Ca2Ag5Zn5 in Pmmm, #47, neutral missing calcium atom, calcium-rich environment by DFT-r2SCAN -> defect formation enthalpy ΔHf 2.48 eV
SrRu3O9 in P21/m, #11 by DFT-r2SCAN -> rigidity modulus 85 GPa, Young's modulus of elasticity 209 GPa
AlV3O9 in C2/c, #15 by G0W0@r2SCAN -> calculated Eg (G0W0) 4.56 eV
Ba2DyCu2CoO7 in Ima2, #46 by DFT-r2SCAN -> E_form -2.18 eV atom⁻¹
Sr4Ti3O10 in I4/mmm, start: r²SCAN by GW (G0W0@r2SCAN) -> calculated band-gap energy 3.68 eV; vs experiment: Sr4Ti3O10 (I4/mmm): band gap 3.39 eV (film, 49.3 nm, in the basal plane, ellipsometry and reflectivity)
K2Hf(BO3)2 in R-3m, #166 by DFT-HSE06 -> total magnetic moment per atom 0.00 Bohr magnetons per atom
monoclinic Cu2SiS3 by DFT-r2SCAN -> Eb (hydrogenic donor) 44.3 meV, aB* of a hydrogen-like donor 16.7 Å, static relative permittivity εr screening a point charge 9.7
Y6PdTe2 (100) in Pnma, #62 by PET-MAD, on structures that it relaxed and DFT didn't (remark: on (100), next to Y) -> CH4 dissociation barrier starting from the gas-phase molecule, with energies and relaxed structures from a machine-learned interatomic potential 0.249 eV, MLIP activation barrier Ea for dissociation of adsorbed CH4 at MLIP-optimized geometries 0.59 eV, transition-state energy for CH4 dissociation (MLIP energies and geometries) 0.25 eV, E_ads(dissociated CH4, adjacent fragments, MLIP//MLIP) -1.59 eV
MnFeCo6 in Amm2, #38, hydrogen at an interstitial site by DFT-r2SCAN -> E_bind (single H interstitial) -0.52 eV, relaxation volume Ω_rel of an interstitial hydrogen atom 2.6 Å^3
Pr2Ni7P4 in Pmn21, (010) surface, no spin by DFT-r2SCAN -> surface formation energy 1.58 J/m²
Mn3Co4Ga (001) in I4/mmm, #139 by RPBE -> N adsorption energy (RPBE) -1.07 eV
ScNi4P2 in P42/mnm, #136, hydrogen at an interstitial site by DFT (LDA) -> E_bind (single H interstitial) -0.07 eV, relaxation volume Ω_rel of an interstitial hydrogen atom 3.8 Å^3, ΔM_tot of the cell on adding one H atom 0.00 μB
MgCdZn2Se4 in I-42m, interstitial P by r2SCAN+rVV10, against HSE06's band edges -> acceptor level above the VBM 1.77 eV
K2SrTh2Mo6O24 in P-1 by DFT-HSE06 -> average volume per atom 14.3 Å³ per atom; vs experiment: volume 14.57 Å³/atom (293 K, diffraction)
ordered Ga0.25Al0.75P in P-43m, #215, neutral missing aluminum atom, aluminum-rich environment by DFT-r2SCAN -> defect formation enthalpy ΔHf 5.42 eV
Zr4Ta2C5 (131) in C2/m, #12 by DFT-r2SCAN -> surface formation energy 1.90 J/m²